formula, space group, system, theory, calculated minimum direct energy gap [eV], expt.
indium sulfide InS, Pnnm, +1.5% shear strain between [010] and [001], GLLB-SC, 2.743, "unstrained InS (Pnnm): smallest direct gap = 2.45 eV (single crystal, 290 K, electroreflectance)"